DFT results

crystal & symmetry & case & observed & method & remark & result \\
\hline
NbTa3C2 & C2/m & +3% biaxial strain in the (001) plane & - & r2SCAN & - & density of states within about 0.4 eV of the Fermi level 0.268 states/eV per atom; energy relative to the unstrained cell 36.85 meV/atom; mean in-plane stress, positive in tension 13.82 GPa \\
SnGeSe4 & No. 12 & - & - & r2SCAN+rVV10 & - & median energy of the optical transitions 4.371 eV \\
Nb2IrAl5 & No. 12 & - & - & PBEsol & - & volume 15.7 Å³ per atom \\
In3S4 & No. 65 & uniaxially strained by -1% along [010] & unstrained In3S4 (Fd-3m): volume 22.02 Å³/atom (diffraction) & PBEsol & - & volume 22.2 Å³ per atom \\
Ta2Co3Al3 & No. 99 & - & - & MACE-MPA-0 (machine-learned potential) & - & elastic constant C44 107.1 GPa; Poisson's ratio (Hill average) 0.283; longitudinal speed of sound in a polycrystal 5.410 km/s; transverse speed of sound in a polycrystal 2.975 km/s; elastic Debye temperature 410.7 K \\
Gd2Pt5Si2 & No. 123 & - & - & HSE06 & - & bulk modulus 161 GPa \\
BeSiP2 & No. 38 & - & - & PBEsol & - & volume 16.5 Å³ per atom \\
In2AlAsSb2 & No. 22 & uniaxially strained by +2% along [001] & - & PBEsol & - & volume 24.2 Å³ per atom \\
N & C2221 & - & N2 (Pa-3): optical gap 8.5 eV (film, 6 K, VUV absorption) & rev-vdW-DF2 & - & calculated band gap 7.06 eV \\
Pb4Ga4GeS12 & No. 114 & +2.4% (001) biaxial strain & - & r2SCAN & - & lowest optical phonon at the zone centre (negative if imaginary) 26.37 cm⁻¹ \\
TaSnSSe3 & No. 156 & - & - & LDA & doubtful: it includes the strain energy of another functional's geometry & energy of formation -0.58 eV per atom \\
SrRh2O6 & P-31m & - & - & r2SCAN-L & doubtful & volume 13.8 Å³ per atom \\